1. KTlI2 (space group #160): r²SCAN crystal density 4.623 g/cm3, ⟨d_NN⟩ 3.541 Å, a 4.874 Å, c lattice constant 26.05 Å, average K-site bond length (6 nearest neighbors) 3.572 Å
2. BiTeS2 (space group #5): r2SCAN+D3(BJ) (remark: without LO-TO splitting) highest phonon wavenumber at q = 0 (without LO–TO splitting) 314 cm^-1
3. Zn2YSi2 (space group P4/mmm): HSE06 volume 17.6 Å^3/atom
4. BAs (space group #194): HSE06 N(E) within ~0.2 eV of E_F 0.268 states/eV per atom, avg. Fermi velocity v_F 12.73 10⁵ m/s
5. Cd7S2Se2Te3 (space group #160), constrained to the Hg7S2Se2Te3 lattice: r²SCAN ⟨d_NN⟩ 2.671 Å, average Cd-site bond length (4 nearest neighbors) 2.725 Å
6. CaLa2YRu (space group #123): PBEsol N(E) within ~0.2 eV of E_F 1.083 states/eV per atom, isotropic shear modulus μ (Hill approximation) 19.59 GPa, Hill-averaged Young's modulus 51.32 GPa, C11 77.87 GPa, C12 27.17 GPa, C13 29.14 GPa
7. Na2HfWO6 (space group #148): LDA heat of formation -2.95 eV per atom
8. ZrTaTi2Si4 (space group #6): optPBE-vdW N(E) within ~0.2 eV of E_F 0.482 states/eV per atom
9. NiLi (space group #221): HSE12s+SOC calculated bandgap energy 0.00 eV
10. AgCu2AsSe4 (space group #31), constrained to the AgCu2AsS4 lattice: MACE-MPA-0 (machine-learned potential) (remark: without LO-TO splitting) highest phonon wavenumber at q = 0 (without LO–TO splitting) 211 cm^-1
11. Sr3SiO (space group Imma): HSE06 calculated lowest direct bandgap 0.556 eV [observed: Sr3SiO (Pnma): optical gap = 0.84 eV (from a Tauc plot for a direct gap, at room temperature, by diffuse reflectance, on a pressed powder)]
12. Ba2GaNbO6 (space group #225), biaxial ε_∥ = +1.5%, (111) plane: optB88-vdW calculated bandgap energy 3.12 eV
13. Mg2LaZn2 (space group #139), -3% biaxial strain parallel to (110), zero out-of-plane strain: HSE06 N(E) within ~0.2 eV of E_F 0.648 states/eV per atom, E(ε) − E(0) 17.38 meV atom⁻¹, avg. in-plane stress (+ = tension) -4.238 GPa
14. La2CuZn (space group #160): optPBE-vdW N(E) within ~0.2 eV of E_F 1.120 states/eV per atom, avg. Fermi velocity v_F 2.717 10⁵ m/s
15. Sr2HgO3 (space group #139): PBEsol lowest Γ-point phonon frequency excluding acoustic modes (imaginary reported as negative) 63.13 cm^-1
16. Cs4BeSb2 (space group #166), constrained to the Cs4BeAs2 lattice: r²SCAN static dielectric constant ε_0 7.1